First-principles data

KCrO2 (R3m) by DFT (PBE) → cell volume per atom 12.3 Å³/atom [experiment: KCrO2 (R-3m): volume 11.97 Å³/atom (diffraction)]
Mn5FeC3 (P21) by r2SCAN meta-GGA → cell volume per atom 10.3 Å³/atom
Cu2FeSiSe4 (I-42m) by r2SCAN meta-GGA → cell volume per atom 21.1 Å³/atom
SnBr2 (C2/m) by rVV10 → cell volume per atom 32.2 Å³/atom
TlScHfS4 (Cmc21) by r²SCAN+rVV10 → cell volume per atom 22.1 Å³/atom
KAcPoTe (P-6m2) by r²SCAN+rVV10 → cell volume per atom 43.0 Å³/atom
Fe2Ni5Si (P4/mmm) by r2SCAN meta-GGA → cell volume per atom 10.8 Å³/atom
Sr5Cu2F12 (C2/m) by r²SCAN+rVV10 → cell volume per atom 15.6 Å³/atom
Ho6RuAu2 (P-62m) by r2SCAN meta-GGA → cell volume per atom 24.9 Å³/atom
LaAl2(BO3)3 (P321) by r2SCAN meta-GGA → cell volume per atom 9.7 Å³/atom
Rb3TlF6 (I4/mmm) by PBE0 → cell volume per atom 23.5 Å³/atom [experiment: volume 20.11 Å³/atom (diffraction)]
CrAl2 (I4/mmm) by r2SCAN meta-GGA → cell volume per atom 14.1 Å³/atom
CeCo2Ge2 (I4/mmm) by DFT (PBE) → cell volume per atom 16.6 Å³/atom
(C4H7N)2(Br2) (P-1) by r²SCAN+D4 → cell volume per atom 11.2 Å³/atom [experiment: volume 10.23 Å³/atom (293 K, diffraction)]
Li3B2 (P-6m2) by r2SCAN meta-GGA → cell volume per atom 13.4 Å³/atom
CsKCd2Cl6 (Fm-3m) by r²SCAN+rVV10 → cell volume per atom 27.9 Å³/atom
LaNiBi (F-43m) by r2SCAN meta-GGA → cell volume per atom 25.1 Å³/atom
Ba2CePtO6 (Fm-3m) by DFT (PBE) → cell volume per atom 15.3 Å³/atom [experiment: volume 14.86 Å³/atom (diffraction)]
Hf3B4As (P-6m2) by r2SCAN meta-GGA → cell volume per atom 12.0 Å³/atom
Pb4Cu3TcO12 (R3) by r2SCAN meta-GGA → cell volume per atom 12.3 Å³/atom
6H-CaAlSi (P63/mmc) by r2SCAN meta-GGA → cell volume per atom 22.3 Å³/atom
AgAuBr4 (P21/c) by rev-vdW-DF2 → cell volume per atom 27.5 Å³/atom
Gd2IrAu3Ga4 (P-4m2) by r2SCAN meta-GGA → cell volume per atom 19.1 Å³/atom
V2B (I4/m), no spin by DFT (PBE) → cell volume per atom 10.6 Å³/atom